Calculated properties

GeSe2 [Pbcn]; MS1; computed energy band gap 0.00 eV; vs observed: GeSe2 (amorphous): optical gap = 2.2 eV (optical absorption)
TaHf5SiC3 [P3m1]; r2SCAN+SOC; computed energy band gap 0.00 eV
NiPdCo2Fe6 [P4mm]; DFT (PBEsol); volume 11.5 Å3/atom
Ga2Al4AsBi5 [P3m1]; DFT (PBEsol); lowest zone-center optical phonon frequency (negative if imaginary) 15.84 1/cm
AlIn3SbP2As [Ima2]; hybrid DFT (HSE06); volume 27.1 Å3/atom
NbWMn2 [Fm-3m]; HISS; average DOS within approximately ±0.2 eV of the Fermi level 0.339 states/eV per atom; ⟨vF⟩ 5.767 10⁵ m/s
SnCdPbS3 [P3m1]; DFT (PBEsol); a-axis length 4.033 Å; c-axis lattice parameter 9.799 Å; density ρ 6.430 g/cm3; average nearest-neighbor distance ⟨dNN⟩ 2.811 Å
PdZr [P4/nmm], on the lattice of NbPd; DFT (PBEsol); average DOS within approximately ±0.2 eV of the Fermi level 0.776 states/eV per atom; Hill shear modulus 63.59 GPa; VRH-averaged elastic modulus E 173.7 GPa; C11 249.8 GPa; C12 218.3 GPa; C13 170.5 GPa
Cs2HI [P4/mbm], +0.5% biaxial strain in the (001) plane; DFT (PBEsol); conduction-band effective mass 0.60 m_e
IrCoNb2 [Pmn2_1], -4.5% biaxial strain in the (010) plane, other dimensions held; DFT (r2SCAN); average nearest-neighbor distance ⟨dNN⟩ 2.492 Å; minimum first-shell coordination distance d_min of Ir 2.532 Å; longest Ir–X distance (X = first-shell neighbor) 3.438 Å
MgCa2SO6 [Fm-3m]; DFT (PBEsol); density ρ 3.926 g/cm3; average nearest-neighbor distance ⟨dNN⟩ 1.885 Å; a-axis length 7.327 Å; ⟨d⟩ from the Ca site to its 12 NNs 2.596 Å
Sn2TiSc3N2 [P3m1], +0.8% biaxial strain in the (0001) plane; SevenNet-l3i5 (machine-learned potential); volume 16.8 Å3/atom
ScY2LaP4 [Imma], Imma order with 62% unlike pairs; vdW-DF-cx (remark: doubtful: it includes the strain energy of another functional's geometry); heat of formation -1.59 eV per atom
Hf2TaCo9 [R-3m], +2.25% biaxial strain in the (0001) plane; DFT (r2SCAN); out-of-plane strain normal to (0001) -1.665 %
TiCoCuZn [F-43m]; hybrid DFT (HSE06); computed energy band gap 0.00 eV
SnZn2Co2Si [Amm2]; DFT (r2SCAN); average DOS within approximately ±0.2 eV of the Fermi level 0.589 states/eV per atom
Al2SeS [P2/m]; DFT (r2SCAN); lowest zone-center optical phonon frequency (negative if imaginary) 65.32 1/cm
D023 Pd3Mn, +2% biaxial strain in the (100) plane; DFT (r2SCAN); c-axis lattice parameter 15.91 Å; density ρ 10.27 g/cm3; average nearest-neighbor distance ⟨dNN⟩ 2.750 Å; minimum first-shell coordination distance d_min of Mn 2.736 Å; longest Mn–X distance (X = first-shell neighbor) 2.848 Å; out-of-plane strain normal to (100) -2.845 %; vs observed: unstrained Pd3Mn (I4/mmm): a = 3.913, c = 15.496 Å (diffraction)
ReFeGe [P63/mmc]; MACE-MPA-0 (machine-learned potential); volume 13.4 Å3/atom
RbAsH4 [C2]; PET-OMat-S (machine-learned potential) (remark: doubtful: it relaxed to a cell whose proportions differ from the given one's by over 8%); volume 18.7 Å3/atom
Al3InP4 [Amm2], on the lattice of GaAl3P4; evGW@r2SCAN; computed minimum direct band gap 2.310 eV
Sn4Ag3LiBa2 [P-4m2]; PET-OMat-S (machine-learned potential); volume 27.6 Å3/atom
Zn3Mg3S2Se4 [P3m1]; RS-DDH; computed minimum direct band gap 3.049 eV
Ga3InSbAs3 [P1]; hybrid DFT (HSE06); computed energy band gap 0.64 eV
WNb5HfN7 [I4mm]; DFT (PBEsol); average DOS within approximately ±0.4 eV of the Fermi level 0.389 states/eV per atom
As4N6O [Pnnm], on the lattice of P4N6O; DFT (PBEsol); computed energy band gap 1.81 eV
Hf8NiCo3 [P4/mmm], +1.5% biaxial strain in the (001) plane; PET-OMat-S (machine-learned potential); volume 18.0 Å3/atom
CsPbBr3 [I4/mcm]; DFT (PBEsol); volume 39.2 Å3/atom; vs observed: CsPbBr3 (Pnma): volume = 39.66 Å³/atom (293 K, diffraction)
BiAu3Se4 [I-42m]; hybrid DFT (HSE06); computed energy band gap 0.00 eV
Zr4Sr4O11 [Amm2]; DFT (r2SCAN); volume 14.7 Å3/atom
Co3Ru3WTi [P-4m2]; DFT (PBEsol); volume 12.5 Å3/atom
In3B3N4P2 [Amm2], at 15 GPa; r2SCAN+D3(BJ); a-axis length 4.796 Å; cell parameter along the b axis 2.805 Å; c-axis lattice parameter 21.99 Å; density ρ 5.555 g/cm3; average nearest-neighbor distance ⟨dNN⟩ 1.701 Å; minimum first-shell coordination distance d_min of N 1.364 Å